{"compound": "GaAl5N6", "space_group": "Cm, monoclinic", "method": "r2SCAN", "remark": "doubtful: it includes the strain energy of another functional's geometry", "ΔEf [eV atom⁻¹]": -1.44}
{"compound": "ZrN", "space_group": "P63/mmc", "method": "PBEsol", "remark": "without LO-TO splitting", "highest-frequency Γ mode without LO–TO splitting [1/cm]": 460}
{"compound": "α-cristobalite SiO2", "system": "at 6 GPa", "method": "PBEsol", "atomic volume [Å³/atom]": 11.5, "observed": "SiO2 (P41212) at ambient pressure: volume 14.27 Å³/atom (296 K, diffraction)"}
{"compound": "NaCdSb", "space_group": "P4/nmm", "method": "vdW-DF-cx", "ΔEf [eV atom⁻¹]": -0.32}